DFT results

chalcopyrite CaGeN2 / r2SCANh / calculated VBM–CBM gap 4.09 eV
Ce-Ni compound CeNi5 [No. 191] / DFT (r2SCAN) / calculated VBM–CBM gap 0.00 eV; vs lab value: band gap 0 eV (a metal, no gap)
TlCrO3 [Pnma] / hybrid DFT (HSE06) / calculated VBM–CBM gap 1.56 eV
Mg2GaSbN4 [Pmn21] / hybrid DFT (HSE06) / calculated VBM–CBM gap 2.64 eV
Cs2Mg3Te4 (cesium magnesium telluride) [No. 72] / hybrid DFT (HSE06) / calculated VBM–CBM gap 3.40 eV
tribarium diarsenate [No. 166] / hybrid DFT (HSE06) / calculated VBM–CBM gap 6.28 eV
sodium technetate(VII) [No. 14] / hybrid DFT (HSE06) / calculated VBM–CBM gap 4.79 eV
LiGe3SbTe5 [R3m] / hybrid DFT (HSE06) / calculated VBM–CBM gap 1.07 eV
GaAsSe3 [Cmc21] / G0W0 with spin-orbit coupling / calculated VBM–CBM gap 0.78 eV
ordered GeSe0.8S0.2 [No. 160] / hybrid DFT (HSE06) / calculated VBM–CBM gap 0.64 eV
Bi2AsS2 [No. 12] / hybrid DFT (HSE06) / calculated VBM–CBM gap 0.68 eV
Na2Mo3Te3O16 [No. 5] / hybrid DFT (HSE06) / calculated VBM–CBM gap 3.72 eV; vs lab value: band gap 2.95 eV
Ca4MgO5 (calcium magnesium oxide) [No. 12] / GW (G0W0@r2SCAN) / calculated VBM–CBM gap 6.79 eV
Na2Ca3Al2F14 [I213] / hybrid DFT (HSE06) / calculated VBM–CBM gap 9.60 eV
BaZn(CO3)2 [No. 146] / hybrid DFT (HSE06) / calculated VBM–CBM gap 5.69 eV
Sc2TiO5 (scandium titanium oxide) [No. 36] / hybrid DFT (HSE06) / calculated VBM–CBM gap 4.98 eV